DFT results

We ran r2SCAN on NaZnInS₃ (R3m) and found that its crystallographic density Dx is 4.03 g/cm³, its energy relative to competing phases is 17 meV/atom and its cohesive energy per atom is 3.34 eV per atom.
We ran r2SCAN+rVV10 on the (011) surface of AgMg3Pd(PO4)3 (Imma) and found that its surface formation energy is 1.07 J/m^2.
We ran r2SCAN+rVV10 on Hf₁₂HgTl₂Pb₄B₆Bi₃ (Pmm2) and found that its magnetic moment per atom is 0.00 μ_B/atom.
We ran a learned potential, on slabs that it relaxed and DFT didn't on Mg7NiO8 (P4/mmm) (face: (0 0 1)) and found that its Wulff-averaged surface energy from slabs optimized by a machine learning interatomic potential without DFT relaxation is 1.14 J/m^2, its percentage area of the dominant form in the equilibrium habit, from slabs optimised with a machine-learned interatomic potential and not DFT is 66 %, its Wulff shape flatness (MLIP-relaxed slabs, no DFT relaxation) is 1.03, its equilibrium morphology elongation (slabs optimised with an ML potential, not with DFT) is 1, its Wulff shape sphericity (MLIP-relaxed slabs, no DFT relaxation) is 0.81 and its A({001})/A_total in the Wulff construction (slabs relaxed by MLIP only, not DFT) is 34 %.
When K₃B₆O₁₀Br (R3m) is calculated with r2SCAN, the magnetic moment per atom is 0.00 μ_B/atom.
When a neutral aluminum vacancy in AlAmN₂ (Fdd2) is calculated with r2SCAN, the ΔM_tot per vacancy is -3 Bohr magnetons.
We ran r2SCAN on a Sc₂NiAl₄Ge₂(001) slab (I4/mmm) (NM calculation) and found that its surface formation energy is 1.13 J/m^2.
We ran HSE06 on Ba2Mo2O4(OH)F7 (P-1) and found that its calculated electronic band gap is 5.00 eV.
We ran r2SCAN+rVV10 on a Li₂CdSiTe₄(112) slab (I4̄) and found that its surface formation energy is 0.49 J/m^2.
We ran r2SCAN on a NaAgAl₂O₄(101̄) slab (Pc) and found that its surface formation energy is 1.36 J/m^2.
We ran r2SCAN on a Ti₂BN(101̄2) slab (P6₃mc) and found that its surface formation energy is 2.66 J/m^2.
We ran HSE06 on BeGeN2 (Pna21) and found that its calculated lowest direct bandgap is 5.10 eV, its calculated Eg (with SOC) is 5.09 eV, its crystallographic density Dx is 4.99 g/cm³ and its energy relative to competing phases is -150 meV/atom. In experiments on BeGeN2 (Pmc21), the band gap is 4.9 eV (powder, diffuse reflectance).
When GaAlTe₂ (P6̄m2) is calculated with optB86b-vdW, the magnetic moment per atom is 0.00 μ_B/atom.
When a neutral zinc vacancy in ZnBe₃Te₄ (I4̄2m) is calculated with r2SCAN+rVV10, the ΔM_tot per vacancy is 0.00 Bohr magnetons.
When Li₂HgSn₂F₁₂ (P312) is calculated with r2SCAN+rVV10, the average volume per atom is 12.3 Å³/atom.
When a Zn₉In(CN₂)₁₀(111) slab (P1) is calculated with r2SCAN (remark: may be polar), the surface formation energy is 0.41 J/m^2.
We ran r2SCAN on RbHfAsSe (P4/nmm) and found that its ΔHf is -1.26 eV per atom.
When Cd₂In₂Se₅ (Pm) is calculated with HSE06, the calculated lowest direct bandgap is 1.25 eV.
We ran r2SCAN+rVV10 on a Li₃SbSe₄(301) slab (Pna2₁) and found that its surface formation energy is 0.38 J/m^2.
When Be2AsBr (I-42d) is calculated with r2SCAN, the magnetic moment per atom is 0.00 μ_B/atom.
We ran r2SCAN on ScPdAl (Pnma) and found that its average volume per atom is 17.6 Å³/atom.
We ran r2SCAN on RbKAl₂Ta₂O₆F₆ (Imm2) and found that its ΔHf is -3.36 eV per atom.
We ran r2SCAN on Ta2MoC3 (Immm) and found that its ΔHf is -0.41 eV per atom.
When TaNbAu₂ (P4mm) is calculated with r2SCAN, the crystallographic density Dx is 15.70 g/cm³, the energy relative to competing phases is 70 meV/atom, the cohesive energy per atom is 5.41 eV per atom and the density of states at the Fermi energy is 0.75 per eV per atom.
When the (210) surface of MgPtTe (F-43m) is calculated with r2SCAN+rVV10, the surface formation energy is 0.92 J/m^2.
We ran PBEsol, with faces that a learned potential relaxed and DFT didn't on Cs2MgSnSe2S2 (P21212) and found that its formation energy of a 5 nm nanoparticle from MLIP-relaxed slabs (no DFT relaxation) is -0.918 eV per atom.
When a Nb₃Co₂NiSi₃(011) slab (Pnma) is calculated with r2SCAN, the electron work function is 4.40 eV.
We ran r2SCAN on La3Pd2Ga (Cmcm) and found that its average volume per atom is 26.4 Å³/atom.
When UZrC₂ (R3̄m) is calculated with r2SCAN, the average volume per atom is 14.3 Å³/atom.
When Ca7ZnO8 (P4/mmm) is calculated with HSEsol, the crystallographic density Dx is 3.80 g/cm³ and the energy relative to competing phases is 47 meV/atom.
We ran HSE06 (on a learned potential's structures, which DFT didn't relax again where its forces were small, with any size correction from that potential's own relaxations, and in HSE06's lattice) on orthorhombic calcium titanate (ion: O, by: vacancy, directions: 3) (remark: here with no correction for the supercell's size) and found that its HSE06 hybrid-functional 3D percolation barrier for oxygen vacancy hopping is 0.38 eV.
We ran r2SCAN on Sr3YScO6 (R-3c) and found that its G-modulus is 60 GPa and its Young's modulus of elasticity is 151 GPa.